DFT results

## Al6P5As [C222], uniaxial [010] strain of +1.6%
DFT (PBEsol) results
calculated energy gap: 1.31 eV

## Ta2NbMo5 [C2/m]
r2SCAN+SOC results
calculated energy gap: 0.00 eV

## Y2CS [R3m], under biaxial strain of -0.75% in the (11-20) plane
WC results
calculated energy gap: 0.25 eV

## antiperovskite Mn4N, under an applied pressure of 3 GPa
HSE06 hybrid DFT results
calculated energy gap: 0.00 eV

## ZrPdNiSn [F-43m]
HSEsol results
calculated energy gap: 0.00 eV

## ordered WGe0.5Si1.5 [P4/nmm]
HSE06 hybrid DFT results
calculated energy gap: 0.00 eV

## Y2Co2RhSn [C2/m], lattice parameters set to Y2Co2RhGe values
HSE06 hybrid DFT results
calculated energy gap: 0.00 eV

## SrGaB2O6 [R-3], under biaxial strain of -1% in the (0001) plane
optB88-vdW results
calculated energy gap: 0.00 eV

## Cs2K3NaH4F2 [C2]
HSE06 hybrid DFT results
calculated energy gap: 4.21 eV

## AuAg2Zn [I4/mmm]
HSE06 hybrid DFT results
calculated energy gap: 0.00 eV

## B5PAs2Sb2 [Imm2]
HSE06 hybrid DFT results
calculated energy gap: 1.35 eV

## NiSb2 [Fm-3m]
r2SCAN meta-GGA results
calculated energy gap: 0.00 eV

## GaAl4N5 [Imm2]
HSE06 hybrid DFT results
calculated energy gap: 4.40 eV

## ordered LiCl0.5Br0.5 [I-42d]
HSE06 hybrid DFT results
calculated energy gap: 6.51 eV

## Ga5N2P3 [R3m]
HSE06 hybrid DFT results
calculated energy gap: 0.00 eV

## CsGeFBr2 [P2_1/m]
HSE06 hybrid DFT results
calculated energy gap: 3.75 eV

## Cs2KZrOH5 [I4mm], +1% uniaxial strain along [100], other dimensions held
DFT (PBEsol) results
calculated energy gap: 1.60 eV

## K2CdSnBr6 [R3]
Hartree-Fock results
calculated energy gap: 8.20 eV

## ZrW3B4 [Pmm2]
HSE06 hybrid DFT results
calculated energy gap: 0.00 eV

## CdZn3O4 [P-4m2]
r2SCAN meta-GGA results
calculated energy gap: 0.66 eV
expt.: CdZn3O4 (alloy, P63mc): band gap 2.46 eV (film, near-band-edge luminescence)

## CoIr2Si6 [P-3m1]
HSE06 hybrid DFT results
calculated energy gap: 0.00 eV

## D019 MoIr3, under biaxial strain of +1.5% in the (0001) plane
HISS results
calculated energy gap: 0.00 eV

## Ga7N2P4As [R3m]
HISS results
calculated energy gap: 0.00 eV

## GaAlO3 [R3c]
TASK results
calculated energy gap: 5.95 eV
expt.: GaAlO3 (alloy, R-3c): band gap 6.45 eV (film, XPS energy-loss onset)

## ZrNbRuN3 [P6_322]
PBEsol+DMFT results
calculated energy gap: 0.00 eV

## Sb3GaSeS3Te2 [Cm]
HSE06+D3(BJ) results
calculated energy gap: 1.00 eV

## Ag2PdS2 [Cmc2_1], lattice parameters set to Na2PdS2 values
HSEsol results
calculated energy gap: 0.84 eV

## Pb2CdSnTe4 [P4mm], -2.4% biaxial strain in the (110) plane
r2SCAN meta-GGA results
calculated energy gap: 0.00 eV

## Sr3OSe2 [P-3m1]
DFT (PBEsol) results
calculated energy gap: 1.88 eV

## MgAgGaTe3 [Cm]
HSE03 results
calculated energy gap: 0.85 eV

## ZrNiCuSi2 [I-4m2], -2.4% uniaxial strain along [100]
r2SCAN meta-GGA results
calculated energy gap: 0.00 eV

## B2 RuAl [Pm-3m]
HSEsol results
calculated energy gap: 0.00 eV
expt.: band gap 0 eV (metallic, no gap)